Simulation summary

zinc-blende aluminum phosphide (F-43m), -1.6% biaxial strain in the (111) plane | DFT-r2SCAN | a-axis lattice constant: 5.430 angstrom | density: 2.406 g/cc | mean nearest-neighbor separation: 2.346 angstrom | shortest P–X distance (X in the first shell): 2.346 angstrom | longest P–neighbour distance in the first coordination sphere: 2.366 angstrom | perpendicular strain ε⊥ along the (111) normal: 0.834 % [experimental value: unstrained AlP (F-43m): a = 5.463 Å; unstrained AlP (cubic, F-43m): density = 2.4 g/cm³ (300 K)]
B3Al2P4As (R3m) | optB88-vdW | average DOS within approximately ±0.2 eV of the Fermi level: 0.082 states/eV per atom
Sn2Ge2SSe3 (R3m), +1.5% uniaxial strain along [11-20], other dimensions held | MACE-MPA-0 (machine-learned potential) | ΔE vs. the undeformed cell: 1.140 meV/atom | uniaxial stress (+ tensile, − compressive): 0.957 GPa
Ni4AuGa3 (P4/mmm) | DFT-PBEsol | lowest zone-center optical phonon frequency (negative if imaginary): 80.72 cm^-1 | basal-plane ρe-ph at 300 K: 16.27 μΩ-cm | phonon-induced electrical resistivity in the c direction at 300 K: 17.49 μΩ-cm | EPC constant λ: 0.352 | 300 K electron mean free path: 6.049 nm
cadmium telluride, +1% uniaxial strain along [111] | WC | computed E_gap: 0.50 eV [experimental value: unstrained CdTe (sphalerite, F-43m): band gap = 1.5 eV (at Γ)]
Ca3LaFe4C4 (I4mm), -1.5% biaxial strain in the (100) plane | optB88-vdW | computed E_gap: 0.00 eV
HfZrTiS6 (P3m1), -1.5% uniaxial strain along [11-20] | HSE06+D3(BJ) | computed min. direct gap: 1.056 eV | ΔE vs. the undeformed cell: 2.192 meV/atom | uniaxial stress (+ tensile, − compressive): -2.348 GPa
calcium metaniobate (C2/m) | DFT-r2SCAN | a-axis lattice constant: 9.989 angstrom | length of lattice vector b: 3.816 angstrom | c lattice constant: 7.229 angstrom | density: 4.311 g/cc | mean nearest-neighbor separation: 1.914 angstrom | cell angle beta (conventional cell): 115.9 degrees [experimental value: CaNb2O6 (Pbcn): density = 4.76 g/cm³ (from XRD lattice parameters)]